With PBEsol, we obtain for hexagonal PdIrRe6 (space group P-6m2, hexagonal) an atomic volume of 14.4 Å3/atom.

Calculations on trigonal HfSi3C4 (space group P3m1, trigonal) with r²SCAN yield a directionally averaged hole effective mass (harmonic mean) of 2.310 m_0.

Calculations on monoclinic CuNi2Co (space group P2/m, monoclinic) (-3.6% (010) biaxial strain, out-of-plane dimension fixed) with LDA yield a density of electronic states g(E) within roughly 0.2 eV on either side of the Fermi level of 1.218 states/eV per atom, an average electron speed at the Fermi level of 2.495 10⁵ m/s, a spin polarisation near the Fermi level of -71.92 % and a highest spin magnetic moment among all atomic sites of 1.605 μB.

With EAM (force field), we obtain for cubic Ni6PtFe (space group Fm-3m, cubic) (+2% (111) biaxial strain, out-of-plane dimension fixed) a total energy per atom referenced to zero strain of 11.97 meV/atom and an average in-plane normal stress (+ tensile, − compressive) of 8.127 GPa.

Calculations on orthorhombic silica (space group Imma, orthorhombic) (+1.6% (100) biaxial strain, out-of-plane dimension fixed) with HSE06@PBE yield a calculated band-gap energy of 7.08 eV. As measured, SiO2 (P3221) has an optical gap of 8.5 eV (the onset of absorption, not the exciton's peak, at 80 K, by optical absorption, on a single crystal).

With PBEsol, we obtain for omega-hafnium an atomic volume of 21.7 Å3/atom. As measured, Hf (P63/mmc) has a volume of 22.38 Å³/atom (diffraction).

With PBEsol, we obtain for rhombohedral barium titanate ((0001) biaxial strain, ε = +3%) a static dielectric constant κ of 34.9. As measured, unstrained BaTiO3 (trigonal perovskite, R3m) has a static permittivity of 500 (173 to 203 K, approximate, below 100 MHz).

With PBE, we obtain for tetragonal ordered NaCl0.5Br0.5 (space group P4/mmm, tetragonal) a ΔH_f of -1.58 eV per atom.